| Compound | Space group | Case | Theory | Remark | Calculated bandgap energy [eV] | experiment |
|---|---|---|---|---|---|---|
| Ge0.75V0.25S | Pnma | random mixed crystal | HSE | The cell didn't keep the structure that is given, since its atoms moved up to 1.7 Å from their sites and it was strained by 5%, so its values are those of a distorted form | 0.52 | - |
| Ga1.5Rh0.5Se3 | Cc | random mixed crystal | HSE | The cell didn't keep the structure that is given, since its atoms moved up to 1.0 Å from their sites, so its values are those of a distorted form | 0.57 | - |
| Ga0.756In0.244Sb | F-43m | random alloy | HSE | - | 0.66 | - |
| mitrofanovite Pt3Te4 | - | - | r²SCAN+rVV10 | - | 0.00 | band gap 0 eV (trigonal layered mitrofanovite, metallic, no gap) |
| GdTi0.25Sc0.75O3 | Pnma | random mixed crystal | HSE | - | 2.52 | - |
| paramelaconite (Cu4O3) | - | - | r²SCAN | - | 0.60 | Cu4O3 (I41/amd): band gap 1.5 eV (film, optical absorption) |
| monoclinic Sc2(SeO3)(SeO4)(TeO3) | P2_1/c | - | r²SCAN | - | 4.28 | - |
| AgAlTe1.25S0.75 | I-42d | random mixed crystal | HSE | - | 1.95 | - |
| Y1.5Dy0.5O3 | Ia-3 | random alloy | HSE | 4f levels left out | 5.61 | - |
| Mg0.633Zn0.367SiAs2 | I-42d | random alloy | HSE | - | 1.82 | - |
| Sc0.25Y0.75VO4 | I4_1/amd | random mixed crystal | HSE | - | 4.38 | - |
| Sr2Cr0.25Al0.75TaO6 | Fm-3m | random mixed crystal | HSE | - | 4.36 | - |
| Ge0.25Sn0.75Se | Pnma | random mixed crystal | HSE | - | 1.13 | - |
| Hg0.745Mg0.255S | F-43m | random mixed crystal | HSE | - | 1.21 | - |
| CuGa0.375B0.625Se2 | I-42d | random alloy | HSE | - | 2.23 | - |
| Ti0.938Ir0.062O2 | Pbca | random mixed crystal | HSE | - | 1.74 | - |